Simulation summary

CdHgSe2 in P4/mmm / PBEsol / bulk modulus: 72 GPa
Ca3STe2 in P-3m1 / HSE06 / computed band gap: 2.21 eV
K4AuCuAsP in Cm / PBEsol / mean electron mass: 0.34 electron masses
fluorite-type MgF2 / HSE06 / volume: 10.0 Å³ per atom [measured: MgF2 (P42/mnm): volume = 10.73 Å³/atom (diffraction)]